{"formula": "(001) NaCl-type BaSe surface", "case": "6.6-Å-thick slab", "xc": "LDA (VWN)", "computed E_g^dir [eV]": 2.008, "measured": "bulk BaSe (NaCl structure, Fm-3m): smallest direct gap = 3.66 eV (2 K, at X)"}
{"formula": "AlBN2", "sg": "Pmc21", "case": "(010) surface, 10.0 Å film", "xc": "PBEsol", "computed E_g^dir [eV]": 2.178}
{"formula": "indium aluminum sulfide InAlS₃", "sg": "R3̄", "xc": "PBE", "computed E_g^dir [eV]": 1.454}
{"formula": "(100) β-GaAlO₃ surface", "case": "11.8-Å-thick slab", "xc": "HSE06@PBE", "computed E_g^dir [eV]": 4.739, "measured": "GaAlO3 (alloy, R-3c): band gap = 6.45 eV (film, XPS energy-loss onset)"}
{"formula": "GeSi₂N₄", "sg": "P2₁/m", "xc": "PBE+D3(BJ)", "computed E_g^dir [eV]": 3.801}
{"formula": "stishovite (SiO₂)", "case": "(110) facet, 5.9-Å-thick slab", "xc": "HSE06@PBE", "computed E_g^dir [eV]": 6.208, "measured": "bulk SiO2 (P42/mnm): optical gap = 8.75 eV (single crystal, 290 K, optical absorption threshold)"}
{"formula": "zirconium tin sulfide ZrSnS₄", "sg": "P2/m", "case": "2D form, 2 layers thick", "xc": "r2SCAN+rVV10", "computed E_g^dir [eV]": 1.232}
{"formula": "magnesium hafnium oxide MgHf₂O₅", "sg": "Cmcm", "xc": "HSE06@PBE", "computed E_g^dir [eV]": 6.538}
{"formula": "(112̄0) Al₄PAsSb₂ surface", "sg": "R3m", "case": "10.5-Å-thick slab", "xc": "HSE06", "computed E_g^dir [eV]": 1.566}
{"formula": "CdSe", "case": "(10-10) film, about 11 Å thick, with S for the outermost Se", "xc": "BLYP", "computed E_g^dir [eV]": 1.250}
{"formula": "sodium tin phosphide NaSnP", "sg": "P6₃mc", "case": "(112̄0) facet, 9.8-Å-thick slab", "xc": "PBE", "computed E_g^dir [eV]": 0.335}
{"formula": "SnGeSb4Te8", "sg": "Cm", "case": "sheet, 1 layer", "xc": "HSE06@PBE", "computed E_g^dir [eV]": 0.644}
{"formula": "ε-MoO₃", "case": "2D form, 3 layers thick", "xc": "r2SCAN+rVV10", "computed E_g^dir [eV]": 2.918, "measured": "MoO3 (orthorhombic alpha-MoO3, Pnma): smallest direct gap = 3.2 eV (nanostructure, diffuse reflectance spectroscopy)"}
{"formula": "(101̄0) wurtzite InP surface", "case": "14.6-Å-thick slab", "xc": "PBE+D3(BJ)", "computed E_g^dir [eV]": 0.891, "measured": "InP (P63mc): band gap = 1.42 eV (nanostructure, 300 K, photoluminescence)"}
{"formula": "potassium chloride KCl", "case": "(110) facet, 20.3-Å-thick slab", "xc": "HSE06", "computed E_g^dir [eV]": 5.564, "measured": "bulk KCl (Fm-3m): band gap = 8.7 eV (single crystal, direct)"}
{"formula": "sodium sulfide Na₂S", "sg": "Fm3̄m", "case": "(110) facet, 11.3-Å-thick slab", "xc": "PBEsol", "computed E_g^dir [eV]": 2.443}